Simulation summary

formula  space group  case  functional  V/N [Å³/atom]  experiment
Ac4AsPH4Br2  C2/m  -  DFT (LDA)  21.2  -
NiCu2  Cmcm  -  r2SCAN+SOC  11.1  -
TiAl2  Cmmm  -3% biaxial strain in the (100) plane  EAM (force field)  16.1  unstrained TiAl2 (Cmmm): volume 16.09 Å³/atom (diffraction)
TiO  P-62m  -  HSE12  10.0  TiO (Fm-3m): volume 9.89 Å³/atom (diffraction)
Sn2AgSb  R-3m  -  PET-OMat-S (machine-learned potential)  27.0  -
ordered Mg0.4Cd0.6S  Imm2  -  DFT (LDA)  23.4  -
In4N3Sb  R3m  -  PET-MAD-S 1.6 (machine-learned potential)  19.8  -
1T-SnSe2  P-3m1  pressurized to 1 GPa  PET-MAD-S 1.6+D3(BJ) (machine-learned potential)  25.4  SnSe2 (P-3m1) at ambient pressure: volume 25.73 Å³/atom (diffraction)
CdCaSi  P4/nmm  -  vdW-DF3-opt1  22.6  -
LaPo  Fm-3m  -  DFT (r2SCAN)  36.7  -
CSi3  Pmn21  -  PET-OMAD-S (machine-learned potential)  14.3  -
SnRhNb half-Heusler  -  -  DFT-PBEsol  19.2  volume 19.21 Å³/atom (diffraction)